We ran HSE06 on AgLaCs₂Br₆ in Fm-3m and found that its volume per atom is 38.9 A^3/atom.
When NaAlAsH in P63mc (at 12 GPa) is calculated with GGA-PBEsol, the volume per atom is 14.8 A^3/atom.
When AgYSrSe₃ in Cmcm is calculated with r²SCAN, the volume per atom is 25.8 A^3/atom.
When HgCd₂Mg₂Se₅ in Imm2 is calculated with CAM-B3LYP+SOC, the volume per atom is 27.9 A^3/atom.
When PbSnBa₂O₆ in C2/m is calculated with GGA-PBEsol, the volume per atom is 14.8 A^3/atom.
We ran LDA on SrBa₂NSb in P4/mmm and found that its volume per atom is 29.8 A^3/atom.
We ran r²SCAN on Co₂LaGe₂ in I4/mmm and found that its volume per atom is 17.0 A^3/atom.
When MgB₂SeS₃ in Cm (+0.75% biaxial strain in the (100) plane) is calculated with PET-OMat-S+D3(BJ) (machine-learned potential), the volume per atom is 17.4 A^3/atom.
When TiCsFrCl₆ in F-43m is calculated with HSE06, the volume per atom is 33.0 A^3/atom.
When lanthanum niobate (LaNbO₄) in I4₁/a (+1.6% biaxial strain in the (001) plane) is calculated with TM, the volume per atom is 14.3 A^3/atom. Measurements on unstrained LaNbO4 (C2/c) find a volume of 13.85 Å³/atom (diffraction).
We ran GGA-PBEsol on double perovskite barium magnesium rhenium oxide and found that its volume per atom is 13.0 A^3/atom. Experiment gives Ba2MgReO6 (Fm-3m) a volume of 13.21 Å³/atom (diffraction).
When Pb₂GeSSe₂ in Imm2 is calculated with GGA-PBEsol, the volume per atom is 25.2 A^3/atom.